Benchmark for BaSi (Cmcm)

Volume: calculated: r2SCAN meta-GGA 31.62 Å³/atom; PW91 31.55 Å³/atom; PBE+D3 30.74 Å³/atom; optB86b-vdW 30.61 Å³/atom; MACE-MPA-0 (machine-learned potential) 31.61 Å³/atom; GGA-PBEsol 30.04 Å³/atom; AM05 30.44 Å³/atom; r2SCAN+rVV10 31.08 Å³/atom; DFT-LDA 29.33 Å³/atom; MS-B86bl 31.94 Å³/atom; GGA-PBE 31.74 Å³/atom; HSE06 hybrid DFT 31.42 Å³/atom; optB88-vdW 31.56 Å³/atom; PBE+D3(BJ) 30.27 Å³/atom | experiment: 30.97 Å³/atom (diffraction)
Formation energy: calculated: PET-OMAD-S (machine-learned potential) -0.463 eV/atom; r2SCAN+rVV10 -0.557 eV/atom; PET-MAD-S 1.6 (machine-learned potential) -0.552 eV/atom; r2SCAN meta-GGA -0.531 eV/atom; PET-OMat-S (machine-learned potential) -0.426 eV/atom; DFT-LDA -0.581 eV/atom; RPBE -0.517 eV/atom; revPBE -0.526 eV/atom; GGA-PBEsol -0.5 eV/atom; optB88-vdW -0.575 eV/atom; SevenNet-0 (machine-learned potential) -0.461 eV/atom; HSE06 hybrid DFT -0.478 eV/atom; GGA-PBE -0.448 eV/atom; optB86b-vdW -0.514 eV/atom | experiment: -100.2 kJ/mol, or -0.5193 eV/atom (formation enthalpy, powder, Knudsen effusion vapour pressures); -100 kJ/mol, or -0.519 eV per atom (formation enthalpy, give or take 0.03, by Knudsen effusion)
Density: calculated: optB86b-vdW 4.49 g/cm³; r2SCAN+rVV10 4.42 g/cm³; r2SCAN meta-GGA 4.34 g/cm³; GGA-PBE 4.334 g/cm³; GGA-PBEsol 4.558 g/cm³ | experiment: 4.433 g/cm³ (X-ray)